Q: What does DFT (PBE) give for Ga4SnO8 (gallium tin oxide) [C2/m, #12] (ε_biax = +4.5% in the (100) plane, all other strains zero)?
A: The mean nearest-neighbour (NN) spacing is 1.964 Å, the minimum first-shell coordination distance d_min of O is 1.911 Å and the maximum distance from O to its first-shell neighbors is 2.206 Å.

Task: estimate the hybrid DFT (HSE06) result for BiAlS3 [R3c] (at 1.5 GPa).
Answer: calculated energy band gap 1.95 eV

Task: estimate the CHGNet 0.3.0 (machine-learned potential) result for AsFeO3 [R3m, #160] ([1-100], [0001] shear strain component = +2.25%).
Answer: energy relative to the unstrained structure 0.201 meV/atom and shear stress 0.200 GPa

Task: estimate the PBEsol+D3(BJ) result for a freestanding sheet of In3Se2S (biaxial in-plane strain ε = +1%).
Answer: calculated Eg^dir 1.433 eV

Q: What does hybrid DFT (HSE06) give for ordered Hf0.5Ti0.5Cl4 [P2, #3]?
A: The calculated energy band gap is 3.66 eV.

Task: estimate the LAK result for the Ni-Al compound NiAl2 [P-3m1, #164].
Answer: calculated energy band gap 0.00 eV

Q: What does GFN1-xTB (tight binding) give for RuCo2NiSi8 [Cm]?
A: The volume is 14.7 Å3/atom.

Q: What does MACE-MPA-0 (machine-learned potential) give for Mo3Fe3Ga2 [R-3m]?
A: The shear modulus (VRH average) is 53.01 GPa, the E_VRH is 145.5 GPa, the C11 is 283.6 GPa, the C12 is 135.5 GPa, the C13 is 129.0 GPa and the C33 is 365.3 GPa.

Q: What does vdW-DF give for the Fe-Co-Ni compound FeCoNi2 [Pmm2, #25]?
A: The formation energy is -0.07 eV atom⁻¹.

Task: estimate the Stillinger-Weber (force field) result for zinc-blende CdTe [F-43m] (-3% uniaxial strain along [111]).
Answer: volume 33.9 Å3/atom
When unstrained CdTe (F-43m) is measured, the volume is 34.01 Å³/atom (diffraction).

Task: estimate the r2SCAN+D3(BJ) result for α-BeCl2 [Ibam, #72] (under biaxial strain of +3.6% in the (001) plane).
Answer: maximum distance from Cl to its first-shell neighbors 2.027 Å and out-of-plane strain normal to (001) -0.297 %

Q: What does DFT (PBEsol) give for ordered In0.5Ga0.5P [Cm, #8]?
A: The crystal density is 4.534 g/cm3, the mean nearest-neighbour (NN) spacing is 2.399 Å, the unit-cell edge length a is 6.906 Å, the lattice parameter b is 11.96 Å, the lattice parameter c is 6.554 Å and the β (conventional cell) is 90.01 °.

Task: estimate the DFT (LDA) result for Sr2TiSnO6 [I4/m].
Answer: formation energy -3.25 eV atom⁻¹

Task: estimate the DFT (PBEsol) result for MgCo6Ge6 (magnesium cobalt germanide) [P6/mmm, #191] (under biaxial strain of -3% in the (0001) plane).
Answer: calculated energy band gap 0.00 eV

Q: What does DFT (PBEsol) give for Pb2NbSnO6 [I4/m]?
A: The formation energy is -1.76 eV atom⁻¹.

Q: What does DFT (PBE) give for Ba3TiO5 (barium titanium oxide) [I4/mcm, #140] (P = 8 GPa)?
A: The unit-cell edge length a is 7.147 Å, the lattice parameter c is 11.74 Å, the crystal density is 5.980 g/cm3, the mean nearest-neighbour (NN) spacing is 2.205 Å, the minimum first-shell coordination distance d_min of Ba is 2.610 Å and the maximum distance from Ba to its first-shell neighbors is 2.958 Å.

Q: What does DFT (PBE) give for K4CrPtF12 [R-3m] (+1.5% biaxial strain in the (0001) plane)?
A: The highest spin moment of any atom is 1.605 μB, the energy relative to the unstrained structure is 0.608 meV/atom and the mean in-plane normal stress in the tension-positive convention is 0.374 GPa.

Q: What does DFT (PBEsol) give for MnTe [P63/mmc] (+2% uniaxial strain along [11-20]) (remark: not the ground state; doubtful)?
A: The lattice parameter c is 5.648 Å, the mean nearest-neighbour (NN) spacing is 2.763 Å, the minimum first-shell coordination distance d_min of Te is 2.763 Å, the maximum distance from Te to its first-shell neighbors is 2.788 Å and the average lateral strain is -0.577 %.
When unstrained MnTe (P63/mmc) is measured, a = 4.116, c = 6.661 Å (polycrystal, 4 K, neutron powder diffraction).

Q: What does MACE-MPA-0 (machine-learned potential) give for In [P63/mmc, #194]?
A: The volume is 27.3 Å3/atom.
As measured, In (I4/mmm) has a volume of 25.49 Å³/atom (diffraction).

Q: What does DFT (LDA) give for the Hf-Pd compound HfPd3 [R-3m, #166]?
A: The DOS within ~0.4 eV of EF is 0.211 states/eV per atom.

Q: What does DFT (PBEsol) give for VOF [P21/c, #14] (+1% [001] uniaxial strain, lateral dimensions fixed)?
A: The mean nearest-neighbour (NN) spacing is 2.017 Å, the minimum first-shell coordination distance d_min of O is 1.993 Å and the maximum distance from O to its first-shell neighbors is 2.045 Å.

Q: What does DFT (LDA) give for the W-Ir-Pt compound W2IrPt [Pmm2, #25] (remark: doubtful: it includes the strain energy of another functional's geometry)?
A: The formation energy is -0.29 eV atom⁻¹.

Task: estimate the GW (G0W0 from PBE) result for zinc-blende BP (under biaxial strain of +1.2% in the (110) plane).
Answer: calculated Eg^dir 4.030 eV
When BP (F-43m) is measured, the smallest direct gap is 4.25 eV (film, photo- and electroreflectance).

Q: What does HSE06@PBE give for SrGeTeO6 [P312, #149]?
A: The calculated energy band gap is 5.10 eV.